Computed values

As measured, RuGe (P213) has a band gap of 0.15 eV (B20 cubic, ceramic, electrical resistivity). Within HSE06, B20 RuGe (P213, no. 198) is found to have a computed min. direct gap of 0.71 eV.
Within HSE06, CuBeBr3 (Pmna, no. 53) is found to have a computed min. direct gap of 3.53 eV.
K2PtAs2 (Cmcm) was studied in HSE06, where its computed min. direct gap equals 0.86 eV.
Within r2SCAN+rVV10, HgSnCl6 (P312) is found to have a computed min. direct gap of 1.62 eV.